NbWMoNi (space group F-43m) | PBE | density: 11.72 g/cm³ | mean distance to the nearest neighbour: 2.708 Å | lattice constant a: 6.253 Å | mean distance from the Nb site to its 8 nearest neighbours: 2.708 Å
BaEuZr₂O₆ (space group P4/mmm) | PBEsol | density: 6.568 g/cm³ | mean distance to the nearest neighbour: 2.247 Å | lattice constant a: 5.879 Å | lattice constant c: 4.152 Å | mean distance from the Zr site to its 6 nearest neighbours: 2.078 Å
Nb₃C₂ (space group P6₃/mmc) | r2SCAN | density: 7.488 g/cm³ | mean distance to the nearest neighbour: 2.175 Å | lattice constant a: 3.174 Å | lattice constant c: 15.39 Å | mean distance from the Nb site to its first shell of neighbours: 2.211 Å
HfTe₂ (space group P3̄m1) | PBEsol | density: 8.387 g/cm³ | mean distance to the nearest neighbour: 2.860 Å | lattice constant a: 3.872 Å | lattice constant c: 6.613 Å | mean distance from the Hf site to its 6 nearest neighbours: 2.860 Å [experiment: a = 3.951, c = 6.658 Å]
ZrVSi₂ (space group Pmn2₁) | LDA | density: 5.561 g/cm³ | mean distance to the nearest neighbour: 2.479 Å | lattice constant a: 3.666 Å | lattice constant b: 6.420 Å | lattice constant c: 5.033 Å | mean distance from the Zr site to its 7 nearest neighbours: 2.728 Å
Cd3ZnS3Se (space group Ima2) | PBEsol | density: 4.994 g/cm³ | mean distance to the nearest neighbour: 2.424 Å | lattice constant a: 8.144 Å | lattice constant b: 8.178 Å | lattice constant c: 11.54 Å
NaCl-type SrTe, (001) in-plane biaxial strain of +0.8% | PBEsol | density: 4.887 g/cm³ | mean distance to the nearest neighbour: 3.297 Å | shortest distance from Te to its first shell of neighbours: 3.297 Å | longest distance from Te to its first shell of neighbours: 3.330 Å | strain normal to the (001) plane: -0.199 % [experiment: unstrained SrTe (rock-salt, Fm-3m): density 4.83 g/cm³]
TaCu (space group Pm3̄m) | PBE | density: 13.35 g/cm³ | mean distance to the nearest neighbour: 2.703 Å | lattice constant a: 3.121 Å | shortest distance from Cu to another atom: 2.703 Å
TaNiSi (space group F4̄3m) | PBEsol | density: 10.07 g/cm³ | mean distance to the nearest neighbour: 2.430 Å | lattice constant a: 5.611 Å | mean distance from the Ta site to its 4 nearest neighbours: 2.430 Å
V₃Mn₃Pb₂ (space group Pm) | PBEsol | density: 10.19 g/cm³ | mean distance to the nearest neighbour: 2.402 Å | lattice constant a: 5.505 Å | lattice constant b: 4.308 Å | lattice constant c: 5.601 Å | β of the conventional cell: 116.1 °
La₃RuAl₂O₉ (space group P4/mmm) | PBEsol | density: 7.076 g/cm³ | mean distance to the nearest neighbour: 2.051 Å | lattice constant a: 3.831 Å | lattice constant c: 11.44 Å | mean distance from the Ru site to its 6 nearest neighbours: 1.947 Å
Pt₃Cd₃Al₂ (space group Pmm2) | PBE | density: 11.04 g/cm³ | mean distance to the nearest neighbour: 2.586 Å | lattice constant a: 4.069 Å | lattice constant b: 7.688 Å | lattice constant c: 4.694 Å | mean distance from the Al site to its 4 nearest neighbours: 2.510 Å